With PBE+D3(BJ), we obtain for beta-Si$_3$N$_4$ (biaxially strained by +0.75% in the (11$\bar{2}$0) plane) a volume of 10.6 Å³/atom. In the lab, unstrained Si3N4 (P63/m) shows a volume of 10.42 Å³/atom (diffraction).

Calculations on Se3 W1 (No. 130) with DFT-PBE yield a volume of 29.6 Å³/atom.

Calculations on Ca5 O1 Se4 (No. 139) (at 2 GPa) with optB88-vdW yield a volume of 23.1 Å³/atom.

Calculations on tetragonal Mo$_5$Si$_3$ (No. 140) (biaxially strained by +0.5% in the (001) plane) with MACE-MPA-0 (machine-learned potential) yield a volume of 14.3 Å³/atom. When unstrained Mo5Si3 (I4/mcm) is measured, the volume is 14.17 Å³/atom (diffraction).

Calculations on C1 Si11 (No. 8) with DFT-r2SCAN yield a volume of 18.2 Å³/atom.

With r2SCAN+D3(BJ), we obtain for Mg2 O6 Si1 Ti1 (No. 146) a volume of 9.4 Å³/atom.

Calculations on ordered Ta$_{0.4}$Nb$_{0.6}$N (No. 166) (at 20 GPa) with PET-OMat-S (machine-learned potential) yield a volume of 10.3 Å³/atom.

With PBE+D3, we obtain for α-LiFeO2-type LiInO$_2$ a volume of 11.2 Å³/atom.

With DFT-PBEsol, we obtain for ordered Al$_{0.5}$Ga$_{0.5}$N (No. 166) a volume of 8.8 Å³/atom.

Calculations on Bi1 Ca2 O6 Ti1 (No. 225) with DFT-PBEsol yield a volume of 13.5 Å³/atom.

Calculations on cubic SrTiO3 (Pm-3m) with DFT-PBEsol yield a volume of 11.8 Å³/atom. As measured, it has a volume of 11.91 Å³/atom (diffraction).

Calculations on B2 N1 P1 (No. 156) with PBE+D3(BJ) yield a volume of 9.8 Å³/atom.